AlGaNP (space group Pmm2), uniaxial strain ε = -1% along [100] by DFT (PBE) => mean atomic volume 15 Å3/atom
Pb2RuSnO6 (space group Pmm2) by DFT (PBE) => mean atomic volume 14 Å3/atom
HfZrGe2O8 (space group I-4m2) by r2SCAN meta-GGA => mean atomic volume 12 Å3/atom
As$_2$BIn$_2$Sb (space group Imm2), -0.75% (001) biaxial strain by DFT-LDA => mean atomic volume 24 Å3/atom
NbC (space group P63/mmc) by PET-OMAD-S (machine-learned potential) => mean atomic volume 11 Å3/atom [expt.: NbC (Fm-3m): volume 11.16 Å³/atom (diffraction)]
CuPt-ordered InP$_{0.5}$As$_{0.5}$ (space group R3m) by DFT (PBEsol) => mean atomic volume 27 Å3/atom
CrCs$_2$F$_{10}$V (space group Pmc2$_1$) by PBE+U => mean atomic volume 19 Å3/atom
Pb2Mg3As2O2 (space group I4/mmm) by WC => mean atomic volume 19 Å3/atom
Ga$_2$Pd$_2$Sm (space group I4/mmm), uniaxial strain ε = -1.6% along [100] by MACE-MPA-0 (machine-learned potential) => mean atomic volume 19 Å3/atom [expt.: unstrained Ga2Pd2Sm (I4/mmm): volume 18.52 Å³/atom (298 K, diffraction)]
Si$_4$VW$_3$ (space group Pmm2) by PET-OMAD-S (machine-learned potential) => mean atomic volume 14 Å3/atom
ordered Sn$_{0.5}$Ge$_{0.5}$O$_2$ (space group P2$_1$/c), +2% (001) biaxial strain by MACE-MPA-0 (machine-learned potential) => mean atomic volume 11 Å3/atom
ClHOZr (space group Pmm2), -1.6% (001) biaxial strain by DFT (PBE) => mean atomic volume 14 Å3/atom